| Crystal | Space group | Case | Functional | Remark | Result | experimental value |
|---|---|---|---|---|---|---|
| CuMoNi2 | Fm-3m, #225 | - | PET-OMat-S (machine-learned potential) | - | mean atomic volume 12 Å3/atom | - |
| B8 BaO | - | - | B3PW91 | - | calculated lowest direct bandgap 4.010 eV | BaO (NaCl type, Fm-3m): smallest direct gap 3.98 eV (single crystal, 2 K, direct gap at X point) |
| rutile FeF2 | P42/mnm | -1% uniaxial strain along [100] | DFT-PBE | - | calculated band gap 0.4 eV | - |
| Sr2ZrTiO6 | P4/mmm | - | SevenNet-l3i5 (machine-learned potential) | - | formation energy from the elements -3.2 eV atom⁻¹ | - |
| wurtzite SZn | P63mc, #186 | -2% (0001) biaxial strain | DFT-PBE | - | strain perpendicular to the (0001) plane 1.174 % | - |
| Pt3Sn2Zn3 | Pm, #6 | shear strain of +2.4% between the [010] and [100] directions | DFT-PBEsol | - | mean nearest-neighbour (NN) spacing 2.619 Å; shortest center-to-vertex distance in the Pt coordination polyhedron 2.539 Å; maximum distance from Pt to its first-shell neighbors 3.224 Å | - |
| AsNb2O10Ta | Amm2, #38 | - | DFT-r2SCAN | - | density 4.501 g/cc; mean nearest-neighbour (NN) spacing 1.806 Å; unit-cell parameter a 6.969 Å; unit-cell parameter b 6.953 Å; lattice constant c 9.162 Å; average As-site bond length (5 nearest neighbors) 1.779 Å | - |
| B8 AlAs | - | - | DFT-PBEsol | - | unit-cell parameter a 3.732 Å; lattice constant c 5.968 Å; density 4.702 g/cc; mean nearest-neighbour (NN) spacing 2.621 Å | AlAs (zincblende, F-43m): density 3.717 g/cm³ (300 K) |
| MgPb2Se2Te | P-3m1, #164 | +1.6% uniaxial strain parallel to [0001] | PET-MAD-S 1.6 (machine-learned potential) | without LO-TO splitting | maximum zone-center phonon frequency (no LO-TO splitting) 219 cm⁻¹ | - |
| S4VZr | P-6m2, #187 | - | PBE+D3(BJ) | - | mean atomic volume 19 Å3/atom | - |
| fluorite-type LaH2 | Fm-3m | started as I4/mmm | PBEsol+SOC | - | near-Fermi-level density of states (DOS, window half-width ≈ 0.2 eV) 0.318 states/eV per atom; mean Fermi velocity ⟨v_F⟩ 5.073 10⁵ m/s | - |
| N4Nb2TiZr | R3m, #160 | - | DFT-r2SCAN | - | unit-cell parameter a 3.125 Å; lattice constant c 30.54 Å; density 7.347 g/cc; mean nearest-neighbour (NN) spacing 2.189 Å; shortest center-to-vertex distance in the Zr coordination polyhedron 2.243 Å; maximum distance from Zr to its first-shell neighbors 2.263 Å | - |
| hexagonal GaN | - | +2.4% (11-20) biaxial strain | DFT-r2SCAN | - | mean atomic volume 12 Å3/atom | unstrained GaN (P63mc): volume 11.52 Å³/atom (diffraction) |
| MnSbTe3 | C2/m, #12 | - | rev-vdW-DF2 | - | formation energy from the elements -0.1 eV atom⁻¹ | - |
| Al2As2In3P3 | Imm2, #44 | - | DFT-PBEsol | - | formation energy from the elements -0.3 eV atom⁻¹ | - |
| AgP2 | P21/c, #14 | shear strain of +1.5% between the [001] and [010] directions | SevenNet-0 (machine-learned potential) | - | min. optical phonon freq. at Γ (imag. as negative) 42.60 cm⁻¹ | - |
| CdCu2S4Ti | I-42m, #121 | -2.25% (110) biaxial strain | DFT-PBE | - | mean atomic volume 20 Å3/atom | - |
| Al6CoNb | C2/m, #12 | constrained to the TiNbAl6 lattice | DFT-PBEsol | - | near-Fermi-level density of states (DOS, window half-width ≈ 0.2 eV) 0.488 states/eV per atom | - |
| BiS3Sb | - | two-dimensional crystal | DFT-PBEsol | - | electron affinity χ 5.2 eV | - |
| GeBi3SbTe7 | P3m1 | +1.5% biaxial strain in the (0001) plane | rev-vdW-DF2 | - | strain perpendicular to the (0001) plane -1.613 % | - |
| Al3InPd2 | Fmm2, #42 | - | vdW-DF | - | mean atomic volume 19 Å3/atom | - |
| Pb6SSe2Te3 | C2/m, #12 | under biaxial strain of +3.6% in the (001) plane, other dimensions fixed | GFN1-xTB (tight binding) | - | E(ε) − E(0) 44.05 meV/atom; half-trace of the in-plane stress tensor (compression negative) 6.667 GPa | - |
| Pt2Ga3 | P-3m1 | - | DFT-r2SCAN | - | near-Fermi-level density of states (DOS, window half-width ≈ 0.2 eV) 0.229 states/eV per atom; melting point 1045 K | - |
| LaLuO3 | P3m1, #156 | - | DFT-PBE | - | formation energy from the elements -3.4 eV atom⁻¹ | - |
| AlGa2InO6 | Cm, #8 | +1.5% (100) biaxial strain | PBE0@PBE | - | calculated band gap 4.4 eV | - |
| Mg3O4Zn | Cmmm, #65 | - | GW (G0W0@PBE) | - | calculated band gap 5.6 eV | - |
| SnReTe4 | P3m1 | - | rev-vdW-DF2 | - | near-Fermi-level density of states (DOS, window half-width ≈ 0.2 eV) 0.878 states/eV per atom | - |
| Sn3S2Se | C2/m | -2% uniaxial strain along [001] | optB88-vdW | - | calculated lowest direct bandgap 0.174 eV | - |
| rutile O2V | - | -3.6% uniaxial strain parallel to [001] | DFT (LDA) | - | near-Fermi-level density of states (DOS, window half-width ≈ 0.2 eV) 0.791 states/eV per atom; max. atomic spin moment m_s 0.002 μ_B | - |
| As4In5P | I-4, #82 | under biaxial strain of +2% in the (001) plane, other dimensions fixed | DFT-PBEsol | without LO-TO splitting | maximum zone-center phonon frequency (no LO-TO splitting) 286 cm⁻¹ | - |
| O8Ta2TiW | Pm, #6 | - | DFT-PBE | - | density 8.628 g/cc; mean nearest-neighbour (NN) spacing 2.005 Å; unit-cell parameter a 4.880 Å; unit-cell parameter b 2.909 Å; lattice constant c 9.785 Å; lattice angle β of the conventional cell 90.91 ° | - |
| anti-NiAs-type NNb | - | - | DFT-PBE | - | bulk modulus B_0 316 GPa | NNb (hexagonal epsilon-NNb, P63/mmc): bulk modulus 373.3 GPa (ceramic, 300 K, ultrasonic interferometry) |